Calculated properties

Calculations on monoclinic Y2SrF8 [C2/m] (under uniaxial strain of -1.5% in the [001] direction, other dimensions fixed) with r²SCAN (remark: without LO-TO splitting) yield a top zone-centre optical mode of 461 cm⁻¹.
With PET-OMat-S (machine-learned potential), we obtain for TiNbNi2Zn2 [P-3m1] (-1% uniaxial strain along [1-100]) (remark: without LO-TO splitting) a top zone-centre optical mode of 313 cm⁻¹.
Calculations on Hg3ZnSe4 [I-42m] with LDA yield a lowest Γ-point phonon frequency excluding acoustic modes (imaginary reported as negative) of 24.33 cm⁻¹.
With PBEsol, we obtain for hexagonal MgYB4 [P6/mmm] (SL with (m, n) = (1, 1)) a c33 of 279.7 GPa, a c44 of 76.98 GPa, a directionally averaged bare plasma frequency of 4.095 eV, an ωp (basal plane) of 4.338 eV, a Drude plasma energy ħω_p along the c axis of 3.561 eV and a direction-averaged ρλ of 15.01 10⁻¹⁶ Ω m².
With PBEsol, we obtain for orthorhombic SnSTe [I2_12_12_1] (-3% uniaxial strain parallel to [100]) (remark: without LO-TO splitting) a top zone-centre optical mode of 314 cm⁻¹.
With HSE06, we obtain for 1T-PdSe2 [P-3m1] (+1% uniaxial strain along [0001]) a calculated band gap of 0.00 eV. Experiment gives unstrained PdSe2 (Pbca) a band gap of 0.4 eV (powder, resistivity).
With PET-OMAD-S (machine-learned potential), we obtain for tetragonal Cu2Pd3W [P4/mmm] a volume per atom of 13.6 Å^3/atom.
With AM05, we obtain for rhombohedral Mo2V3 [R-3m] a density of states within about 0.2 eV of the Fermi energy of 0.869 states/eV per atom.
With HSE06, we obtain for YCuMnGe2 [I-4m2] (+1.5% uniaxial strain along [110]) a magnetic moment of 0.80 μB per atom.
Calculations on LiCaYF6 [P3] with r²SCAN (remark: doubtful) yield a reciprocal of the direction-averaged inverse hole effective mass of 1.879 m0.
With HSEsol, we obtain for trigonal Ga2In4P3As3 [P3m1] a calculated direct gap Eg,dir of 0.683 eV.
Calculations on monoclinic GaPV2O8 [C2/m] with PBEsol yield a volume per atom of 10.9 Å^3/atom.
With LDA, we obtain for rhombohedral Hg3MgSeTe3 [R3m] (+1.6% isotropic strain within the (0001) plane) a calculated band gap of 0.00 eV.
Calculations on tetragonal CdAs2 [I4_122] (-4.5% isotropic strain within the (110) plane) with BLYP+D3(BJ)-ATM yield a strain energy of 36.69 meV atom⁻¹ and a mean in-plane stress (negative in compression) of -5.616 GPa.
Calculations on SiGe [Imm2] (-1.6% biaxial strain in the (001) plane) with PET-OMat-S (machine-learned potential) yield a lowest Γ-point phonon frequency excluding acoustic modes (imaginary reported as negative) of 96.35 cm⁻¹.
Calculations on tetragonal ZnTiSc2 [P4/mmm] with mBEEF yield a calculated band gap of 0.00 eV.